DFT results

Q: What does r²SCAN give for arsenic on the phosphorus site (AsP) in CaCu2P2 (No. 139) (1 in 18)?
A: The lattice constant a is 3.994 Å, the lattice constant c is 9.844 Å, the mean distance from the doped site to its 5 nearest neighbours is 2.515 Å and the change in volume per atom is 1.019 %.

In experiments on YTaO4 (P2/c), the optical gap is 5.1 eV (at an unstated temperature, from absorption and luminescence, on a powder).
Q: What does HSE06 give for iron on the tantalum site (FeTa) in M'-yttrium tantalate (1 in 4)?
A: The theoretical widest gap near the Fermi level is 2.490 eV, the theoretical gap between filled and empty levels is 2.490 eV, the net spin moment of the cell is 3 μB and the largest spin moment on one atom is 2.530 μB.

Q: What does r²SCAN give for a neutral Ca vacancy in Ca2LuSbO6 (R-3) (40-atom cell)?
A: The theoretical widest gap near the Fermi level is 4.225 eV and the theoretical gap between filled and empty levels is 0.000 eV.

Q: What does HSE06 give for the BaCu4P2 (110) surface (No. 12) (7.6 Å film)?
A: The density of states within about 0.2 eV of the Fermi level is 0.217 states/eV per atom.

Task: estimate the HSE06 result for La2YLuO4Te2 (No. 38).
Answer: density 6.992 g/cm³, mean distance to the nearest neighbour 2.502 Å, lattice constant a 5.652 Å, lattice constant b 5.652 Å, lattice constant c 12.80 Å and mean distance from Y to its 4 nearest neighbours 2.255 Å

Task: estimate the r²SCAN result for neutral bismuth on the tin site (BiSn) in In5Sn2Bi4 (No. 10) (33-atom cell).
Answer: density of states within about 0.4 eV of the Fermi level 0.452 states/eV per atom

Task: estimate the r²SCAN result for BaPdIn (No. 12).
Answer: lattice constant a 12.63 Å, lattice constant b 4.737 Å, lattice constant c 5.977 Å, density 6.761 g/cm³, mean distance to the nearest neighbour 2.825 Å and β of the conventional cell 100.0 °

Task: estimate the optB88-vdW result for Si11C (No. 115).
Answer: density of states within about 0.4 eV of the Fermi level 0.054 states/eV per atom

Q: What does rev-vdW-DF2 give for a neutral O vacancy (next to 2 Ti) in CaTi2IrO8 (Cmmm) (24-atom cell, from the pure elements) (remark: doubtful: it includes the strain energy of another functional's geometry)?
A: The formation energy is 1.09 eV.

Q: What does M08-HX give for NaAg5As2S8 (No. 6)?
A: The median energy of the optical transitions is 9.249 eV.

Task: estimate the PBEsol result for the η-manganese(II) nitride (101) surface (8.2 Å film) (remark: not the ground state; doubtful: the cells may be in different spin or electronic states, so their differences needn't come from the stated change).
Answer: density of states within about 0.2 eV of the Fermi level 0.913 states/eV per atom, spin polarisation near the Fermi level 15.71 % and largest spin moment on one atom 1.920 μB

Q: What does PBEsol give for the Ag4Zn5Al (110) surface (No. 123) (7.9 Å film)?
A: The mean distance to the nearest neighbour is 2.730 Å, the distance between the film's outermost nuclei is 6.133 Å and the shortest distance between two atoms is 2.678 Å.

Q: What does PBEsol give for Sr3Al2SnGe (No. 44)?
A: The density of states within about 0.2 eV of the Fermi level is 0.303 states/eV per atom, the shear modulus (Hill average) is 28.81 GPa, the Young's modulus (Hill average) is 70.11 GPa, the Poisson's ratio (Hill average) is 0.217, the longitudinal speed of sound in a polycrystal is 4.391 km/s and the transverse speed of sound in a polycrystal is 2.641 km/s.

Q: What does PBEsol give for a neutral zirconium-site vacancy (VZr) in ZrNiCu4 (No. 216) (24-atom cell)?
A: The density of states within about 0.4 eV of the Fermi level is 0.548 states/eV per atom.

Task: estimate the r²SCAN result for a neutral palladium-site vacancy (VPd) in BaPdP (No. 187) (24-atom cell, from the pure elements).
Answer: formation energy 1.23 eV

Task: estimate the r2SCAN+SOC result for hydrogen on the nitrogen site (H_N) in V3PtN (No. 221) (1 in 7).
Answer: density of states within about 0.4 eV of the Fermi level 0.875 states/eV per atom

Q: What does MACE-MPA-0 (machine-learned potential) give for Na substituting for Bi in Bi2Si3O9 (P63/m) (1 in 4)?
A: The substitution energy is 2.18 eV.

Task: estimate the GAM result for rock-salt HfC (Fm-3m).
Answer: density of states within about 0.4 eV of the Fermi level 0.161 states/eV per atom

Q: What does r²SCAN give for SiGe (No. 1)?
A: The lattice constant a is 3.925 Å, the lattice constant b is 6.785 Å and the lattice constant c is 11.77 Å.

Q: What does MS2 give for MgPtSn (F-43m)?
A: The density of states within about 0.4 eV of the Fermi level is 0.422 states/eV per atom.

Task: estimate the SOGGA result for molybdenum on the niobium site (MoNb) in lithium niobite (No. 160) (1 in 13).
Answer: theoretical widest gap near the Fermi level 1.473 eV and theoretical gap between filled and empty levels 0.000 eV

Q: What does r²SCAN give for cadmium on the copper site (CdCu) in ScCuSnS3 (No. 11) (1 in 6)?
A: The lattice constant a is 3.879 Å, the lattice constant b is 9.845 Å, the lattice constant c is 6.726 Å, the mean distance from the doped site to its 4 nearest neighbours is 2.485 Å and the change in volume per atom is 2.674 %.

Q: What does r²SCAN give for Sc3InN4 (No. 65)?
A: The lattice constant a is 6.415 Å, the lattice constant b is 12.86 Å and the lattice constant c is 4.543 Å.

Q: What does AM05 give for phosphorus on the arsenic site (PAs) in Sc2CoAs (No. 38) (1 in 6) (remark: doubtful: it includes the strain energy of another functional's geometry)?
A: The substitution energy is -0.53 eV.

Task: estimate the PBEsol result for cobalt on the ruthenium site (CoRu) (13-fold site) in MoRu3Si2 (No. 123) (1 in 12).
Answer: density of states within about 0.4 eV of the Fermi level 0.446 states/eV per atom

Q: What does PBEsol give for the MoRu4Al3 (100) surface (No. 139) (10.6 Å film)?
A: The density of states within about 0.2 eV of the Fermi level is 0.692 states/eV per atom.

Task: estimate the PBEsol result for Hf2PtNiSi2 (R3m).
Answer: volume 17.1 Å³/atom

Q: What does LDA give for fluorine on the oxygen site (FO) (site 2 of 3) in Y4S3O4 (No. 38) (1 in 12) (remark: doubtful)?
A: The net spin moment of the cell is 0.337 μB and the largest spin moment on one atom is 0.068 μB.

Measurements on bulk EuCd2Sb2 (P-3m1) find a band gap of 0.52 eV (4 K, infrared transmission edge).
Task: estimate the HSE06 result for the (10-11) surface of EuCd2Sb2 (P-3m1) (10.7 Å film) (remark: doubtful).
Answer: theoretical band gap 0.73 eV

Q: What does PBEsol give for Sr2Pb2SiGe (No. 31)?
A: The density of states within about 0.4 eV of the Fermi level is 0.546 states/eV per atom and the energy of mixing from SrPbSi and SrPbGe in the Pnma structure is 0.467 meV/atom.

Q: What does r²SCAN give for phosphorus on the titanium site (PTi) in macedonite (lead titanate) (1 in 8)?
A: The lattice constant a is 3.807 Å, the lattice constant c is 4.499 Å, the mean distance from the doped site to its 5 nearest neighbours is 1.685 Å and the change in volume per atom is -1.554 %.

Task: estimate the HSE06 result for Pt5Cu3 (R-3m).
Answer: formation energy -0.22 eV/atom